Computed values

With SOGGA, we obtain for Y3AuZn2 (P-3m1) an energy of formation of -0.5 eV/atom. With r²SCAN, we obtain for Rb$_3$PSe$_4$ (I-43m) an energy of formation of -1.0 eV/atom. Calculations on CrP4 (Immm) with r²SCAN (remark: doubtful: it relaxed to a cell whose proportions differ from the given one's by over 8%) yield an energy of formation of 0.1 eV/atom. Calculations on intermetallic LiTi$_2$Ir$_3$ (P4/mmm) with SevenNet-l3i5 (machine-learned potential) yield an energy of formation of -0.8 eV/atom. With PBEsol, we obtain for intermetallic SrAu$_2$Cd (R-3m) an energy of formation of -0.5 eV/atom. Calculations on the strontium calcium oxide SrCaO$_4$ (C2) with WC (remark: doubtful: it includes the strain energy of another functional's geometry) yield an energy of formation of -2.0 eV/atom. With PBEsol, we obtain for intermetallic CoIn$_2$SnBi (P3m1) an energy of formation of 0.1 eV/atom. Calculations on Na$_3$CuAgAuC$_6$ (Cm) with r²SCAN yield an energy of formation of 0.2 eV/atom. Calculations on intermetallic TiRh$_7$ (Fm-3m) with PET-MAD-S 1.6 (machine-learned potential) yield an energy of formation of -0.4 eV/atom. Calculations on intermetallic ScHf$_2$Rh$_3$ (P4/mmm) with r²SCAN+SOC yield an energy of formation of -1.0 eV/atom. Calculations on CsNa2ScCl6 (R3) with PET-OMAD-S (machine-learned potential) yield an energy of formation of -2.0 eV/atom. With SevenNet-l3i5+D3(BJ) (machine-learned potential), we obtain for In7P5As2 (R3m) an energy of formation of -0.2 eV/atom. With PBEsol, we obtain for Sr$_3$BeN$_2$O (P4/mmm) an energy of formation of -1.4 eV/atom. With WC, we obtain for intermetallic Hf$_2$MoIn (P4/mmm) an energy of formation of -0.2 eV/atom. Calculations on the calcium iridium boride CaIr$_2$B$_2$ (Fddd) with MACE-MPA-0 (machine-learned potential) yield an energy of formation of -0.7 eV/atom. With LDA, we obtain for CsGeSbCl$_6$ (P312) an energy of formation of -1.3 eV/atom. With PBEsol, we obtain for the barium platinum selenide BaPtSe$_6$ (P-1) an energy of formation of -0.5 eV/atom. With WC, we obtain for intermetallic TaCu$_3$ (Pm-3m) an energy of formation of 0.4 eV/atom. With AM05, we obtain for the tungsten molybdenum carbide WMo$_3$C$_4$ (P-6m2) an energy of formation of -0.2 eV/atom. With r²SCAN, we obtain for Cs2BaPtO4 (cesium barium platinum oxide) (I-4m2, No. 119) an energy of formation of -1.5 eV/atom. Calculations on intermetallic Zr$_6$AuSn (Pm-3) with r²SCAN+SOC (remark: doubtful: it includes the strain energy of another functional's geometry) yield an energy of formation of -0.4 eV/atom. Calculations on zirconium carbosulfide (Zr$_2$CS) (R3m) with PBEsol yield an energy of formation of -1.5 eV/atom. With r²SCAN+D3(BJ), we obtain for tin diselenide (SnSe$_2$) (Fd-3m) an energy of formation of -0.4 eV/atom. In the lab, SnSe2 (P-3m1) shows a formation enthalpy of -120 kJ/mol, or -0.43 eV/atom (298 K, thermochemical tables). Calculations on the yttrium copper telluride YCuTe$_2$ (P-3m1) with WC yield an energy of formation of -0.8 eV/atom.